First-principles data

- HfZrO₄ (Cmmm), uniaxial strain ε = +3% along [001]: LAK average volume per atom 13.0 Å³/atom
- 1T-HfSe₂, under biaxial strain of +1.5% in the (0001) plane: PBE+D3(BJ) average volume per atom 24.8 Å³/atom
- CSiO₄ (P6̄m2): PBE average volume per atom 13.6 Å³/atom
- HfCoNiSi₂ (Cmme): PBEsol average volume per atom 13.1 Å³/atom
- Al2YLuO6 (Pm): PBE average volume per atom 11.7 Å³/atom
- Ge2SbGaS5 (P3m1): LDA average volume per atom 19.4 Å³/atom
- MgZnO₂ (R3̄m), uniaxial strain ε = -1.5% along [112̄0]: r²SCAN average volume per atom 9.4 Å³/atom
- BaBiS₂F (P4/nmm): PBE+D3(BJ) average volume per atom 24.5 Å³/atom
- ScGaO3 (I4/mcm): PBE average volume per atom 10.7 Å³/atom
- Sn₅Ge₃ (P4̄3m): PBE average volume per atom 31.8 Å³/atom
- Mg (R-3m): EAM (force field) average volume per atom 23.1 Å³/atom; vs observed: Mg (P63/mmc): volume 23.24 Å³/atom (diffraction)
- C15 ThRu₂: r²SCAN average volume per atom 18.5 Å³/atom; vs observed: volume 18.67 Å³/atom (diffraction)
- Ge₂Si (Fm3̄m): PBEsol average volume per atom 19.3 Å³/atom
- InGa₄AlN₆ (P3m1): GFN1-xTB (tight binding) average volume per atom 13.5 Å³/atom
- SrCa₃F₈ (Pm3̄m), uniaxial strain ε = +1% along [111]: MACE-MPA-0 (machine-learned potential) average volume per atom 14.9 Å³/atom
- HfTi2IrSi4 (Pm), -1.2% biaxial strain in the (001) plane: PBE average volume per atom 15.1 Å³/atom
- SnSiO₄ (P2): MACE-MPA-0 (machine-learned potential) average volume per atom 14.8 Å³/atom
- K₂TaNbO₆ (P4/mmm), uniaxial strain ε = +2.4% along [001]: r²SCAN average volume per atom 12.9 Å³/atom
- Ni₂PdIn₃ (Cmmm), P = 6 GPa: PET-OMAD-S (machine-learned potential) average volume per atom 17.1 Å³/atom
- Zr₅Al₂C₃ (R3̄m), under biaxial strain of -4.5% in the (0001) plane: SevenNet-l3i5 (machine-learned potential) average volume per atom 15.8 Å³/atom
- GeSiO₄ (Cmmm), under biaxial strain of +0.8% in the (001) plane: vdW-DF2 average volume per atom 9.6 Å³/atom
- GaAl₃As₄ (P2/m), under biaxial strain of -1% in the (100) plane: GFN1-xTB (tight binding) (remark: doubtful: it relaxed to a cell whose proportions differ from the given one's by over 8%) average volume per atom 17.2 Å³/atom
- LiPtCdGa (F4̄3m): LDA average volume per atom 15.1 Å³/atom
- Ni₃Cu₃Sn₂ (Amm2): PBEsol average volume per atom 13.1 Å³/atom